| crystal | symmetry | system | theory | remark | total magnetic moment per atom [Bohr magnetons per atom] | lab value |
|---|---|---|---|---|---|---|
| Pd$_3$Co | #194 | (0001) biaxial strain, ε = -0.75% | DFT-r2SCAN | - | 0.79 | unstrained Pd3Co (phase not stated): saturation moment per atom 0.84 μB |
| CrNi | P4/mmm | on the lattice of CrPt | SCAN | - | 0.22 | - |
| TiFeIrZn | #216 | ↑↑↓↓ spin order | DFT-HSE06 | - | 0.00 | - |
| Cd$_2$FeHgTe$_4$ | #25 | +0.75% strain applied along the [010] axis | HISS | - | 0.00 | - |
| Ti$_2$MnIr$_2$PdMg$_2$ | #115 | - | DFT-PBEsol | - | 0.12 | - |
| rubidium hexafluororuthenate(V) | #166 | - | LAK | - | 0.38 | - |
| HfZrV$_2$Se$_8$ | #10 | at 4 GPa | v2-sregTM | - | 0.18 | - |
| Ti$_3$MoRu$_3$Co | #99 | biaxially strained by +3% in the (100) plane, cell otherwise fixed | HSEsol | - | 0.31 | - |
| UGa | #65 | relaxed from Cmcm | DFT-r2SCAN | doubtful | 0.96 | - |
| Mn$_3$Sn | #223 | - | WC | not the ground state | 2.65 | - |
| Ti2CoN2 | I4/mmm | - | r²SCAN-L | doubtful | 0.13 | - |
| Ir$_8$FeCo | #65 | - | OFR2 | - | 0.43 | - |
| Ta$_2$W$_3$Co$_4$ | #164 | - | BEEF-vdW | - | 0.83 | - |
| Li$_2$Mn$_2$SnO$_6$ | #64 | - | DFT-r2SCAN | - | 0.00 | - |
| Co$_7$Si | #225 | - | DFT-PBEsol | - | 1.15 | - |
| Co$_2$PtPd | #123 | under uniaxial strain of +1% in the [001] direction, other dimensions fixed | DFT-r2SCAN | - | 1.20 | - |
| FeCo$_9$Pd$_2$ | #156 | - | DFT-PBEsol | - | 1.50 | - |
| Rb2MnBr4 | Fmmm | +1% uniaxial strain along [001] | DFT-PBEsol | - | 0.00 | - |
| MnFeSn | #62 | biaxially strained by -3.6% in the (001) plane, cell otherwise fixed | DFT-r2SCAN | - | 1.79 | - |
| Co$_3$NiAl$_2$ | #8 | (100) biaxial strain, ε = +1.6% | OFR2 | - | 0.60 | - |
| Fe$_2$Co$_3$Pt$_2$Ni | #25 | - | DFT-PBEsol | - | 1.52 | - |
| CoCr$_2$SnO$_6$ | #146 | - | DFT-r2SCAN | - | 0.30 | - |
| TiMn2Fe5 | I4/mmm | +3% biaxial strain in the (001) plane | r²SCAN+rVV10 | doubtful | 2.41 | - |
| UPS | #129 | - | PBEsol+U | - | 0.72 | saturation moment per atom 0.3467 μB (5 K, spontaneous moment from easy-axis magnetisation) |